SrScPd2Al (I-4m2); MACE-MPA-0 (machine-learned potential) (remark: without LO-TO splitting); ω_max(Γ): 253 cm⁻¹
ilmenite CdSnO3 (R-3, no. 148), Ge_O, 1 in every 24 substituted; PBEsol+D3(BJ) (remark: doubtful: it includes the strain energy of another functional's geometry); substitution energy: 6.02 eV
Mg9Si5 (P63/m), Zn substituting for Si (site 2 of 3), 1 in 10; BEEF-vdW; electronic DOS in a window of about ±0.4 eV centered on the Fermi energy: 0.231 states/eV per atom
MnP-type VS(010), 6.3 Å slab; HISS; calculated energy gap: 0.00 eV
K8Na4P2BiSb (Imm2); HSE06 (remark: doubtful: it includes the strain energy of another functional's geometry); E_mix (ref. K4Na2PSb and K4Na2PBi, both P-6m2): 0.215 meV atom⁻¹
SrRh6SiAs3 (P-6m2, no. 187), Si_As^{0}, 33-site supercell; PBEsol; electronic DOS in a window of about ±0.4 eV centered on the Fermi energy: 0.431 states/eV per atom
CoPt3Se6 (R-3, no. 148); rVV10; electronic DOS in a window of about ±0.4 eV centered on the Fermi energy: 0.495 states/eV per atom
InGa3P2As2 (R3m, no. 160), N_P (next to 3 Ga and 1 In), 1 in every 8 substituted; TPSS; calculated energy of the lowest unoccupied state relative to the highest occupied state: 0.000 eV
C54 TiSi2 (Fddd, no. 70); r2SCAN; volume: 14.0 Å^3/atom [experiment: volume = 14.14 Å³/atom (diffraction)]
Ru2Rh3CoAl6 (I4/mmm, no. 139), V_Rh^{0} (8-fold site), 24-site supercell; r2SCAN+rVV10; electronic DOS in a window of about ±0.4 eV centered on the Fermi energy: 0.299 states/eV per atom
SnGe3Se3Te(010) (Cm, no. 8), 10.1 Å slab; PBEsol; calculated energy gap: 0.53 eV
ScBiS2(010) (C2/c, no. 15), 7.3 Å slab; r2SCAN; electron affinity: 3.98 eV